Calculated properties

We ran HSE06 on D019 Fe3Sn in P63/mmc (+1.2% biaxial strain in the (0001) plane) and found that its volume is 15.0 Å³ per atom. Measurements on unstrained Fe3Sn (P63/mmc) find a volume of 13.98 Å³/atom (diffraction).
When Hg7S2Se2Te3 in C2/m is calculated with MACE-MPA-0 (machine-learned potential), the volume is 26.3 Å³ per atom.
When CdZn2In2O6 in R3m (+1.5% biaxial strain parallel to (11-20)) is calculated with r²SCAN+D3(BJ)-ATM, the volume is 13.5 Å³ per atom.
When MgNb2Ru3 in P4/mmm is calculated with HISS, the volume is 15.4 Å³ per atom.
When Sc3Pd2Mg3Si in P-62m is calculated with PBEsol, the volume is 18.8 Å³ per atom.
We ran HSE06 on HfTa4Mo in P-1 and found that its volume is 18.3 Å³ per atom.
When TiW3 in C2/m is calculated with HSE06, the volume is 15.8 Å³ per atom.
When LiNiBr4 in I-4 is calculated with PBEsol (remark: not the ground state), the volume is 28.8 Å³ per atom.
When In3AlP2As2 in P3m1 (-3% strain applied along the [1-100] axis) is calculated with LDA, the volume is 24.6 Å³ per atom.
When Rh3Pd3Zn3In2Ga in Cmm2 is calculated with PBEsol, the volume is 14.6 Å³ per atom.
We ran r²SCAN-L on TiNi4 in I4/m and found that its volume is 11.5 Å³ per atom.
When trigonal Se in P3121 (-3% biaxial strain in the (10-10) plane) is calculated with PET-OMat-S+D3(BJ) (machine-learned potential), the volume is 24.7 Å³ per atom. Experimentally, unstrained Se (P3121) has a volume of 27.26 Å³/atom (diffraction).